Calculated properties

Compound  Symmetry  Method  Result  measured
triclinic C18H12O14Y2  No. 2  r2SCAN+rVV10  field gradient Vzz (Y) -3.10 ×10²¹ V/m²; field gradient's asymmetry (Y) 0.63  -
C7H6BrN3O  P-1  r2SCAN+rVV10  volume 10.4 Å³ per atom  volume 11.09 Å³/atom (293 K, diffraction)
rhombohedral Eu2SeAt2  No. 166  r2SCAN+rVV10  magnetisation 0.86 T  -
monoclinic Sr3Se2I2  No. 12  r2SCAN+rVV10  mean Bader charge (Sr) 1.52 e; mean Bader charge (Se) -1.48 e; mean Bader charge (I) -0.80 e  -
orthorhombic TaRhB2  No. 62  r²SCAN  unscreened plasma energy of free electrons 3.27 eV; least unscreened plasma energy over polarisations 2.44 eV; lowest plasmon 22.82 eV; sunlight absorbed by an opaque piece 42 %; daylight through a 10 nm film 20 %; width of hyperbolic range 0.00 eV  -
Ba2CdO2I2  C2/m  r2SCAN+rVV10  mean Bader charge (Ba) 1.52 e; mean Bader charge (Cd) 1.05 e; mean Bader charge (O) -1.32 e; mean Bader charge (I) -0.73 e  -
orthorhombic La2Ir3Sb4  No. 62  r²SCAN  electrons per atom (filled shells, Sb 5s) 1.5; band centre from the Fermi level (filled shells, Sb 5s) -10.03 eV; electrons per atom (filled shells, Sb 5p) 3.3; band centre from the Fermi level (filled shells, Sb 5p) -3.72 eV  -
tetragonal IrIn2SnBr  No. 123  HSE  calculated band gap 0.27 eV  -